Computed values

With MS2, we obtain for Sc2BiAlO6 (space group R3) a calculated bandgap of 2.63 eV.
With SevenNet-0 (machine-learned potential), we obtain for SrCaNb2O6 (space group No. 123) a frequency of the lowest Γ-point optical mode (negative values denote imaginary frequencies) of -79.00 cm^-1.
Calculations on rock-salt RbBr (space group Fm-3m) (-1.5% biaxial strain in the (110) plane) with DFT-PBEsol yield a hole eff. mass (directional harmonic avg.) of 1.315 m0, a strain energy of 2.230 meV atom⁻¹ and a direction-averaged in-plane stress σ_ip (positive for tension) of -0.399 GPa.
Calculations on TiCrMn (space group Amm2) with DFT-PBE yield a volume of 13.0 Å³/atom.
With DFT-PBEsol, we obtain for CdSbSnBr (space group No. 59) a volume of 27.4 Å³/atom.
With PET-OMat-S (machine-learned potential), we obtain for MgCo2Sn2S2 (space group No. 12) a volume of 17.8 Å³/atom.
With EAM (force field), we obtain for AgAl (space group No. 65) (at p = 5 GPa) (remark: doubtful: it relaxed to a cell whose proportions differ from the given one's by over 8%) a volume of 16.5 Å³/atom. In experiments on AgAl (R-3m) at ambient pressure, the volume is 17.18 Å³/atom (diffraction).
With PBE+D3, we obtain for body-centered tetragonal indium a density of states within about 0.2 eV of the Fermi energy of 0.452 states/eV per atom and an average v_F of 14.74 10⁵ m/s.
Calculations on LuScSi2O7 (space group No. 5) (under biaxial strain of -0.8% in the (010) plane) with DFT-PBEsol (remark: doubtful: the differences between the cells may be largely numerical noise or rounding) yield an electron effective mass of 2.10 m0.
Calculations on TaP (tantalum phosphide) (space group No. 109) with DFT-PBEsol yield a volume of 15.5 Å³/atom.
Calculations on diamond (carbon) (under biaxial strain of +2% in the (001) plane) with GFN1-xTB (tight binding) yield a frequency of the lowest Γ-point optical mode (negative values denote imaginary frequencies) of 1277 cm^-1.
Calculations on NiAs-type rhodium monotelluride with DFT-PBEsol (remark: without LO-TO splitting) yield a highest Γ-point phonon frequency of 210 cm^-1.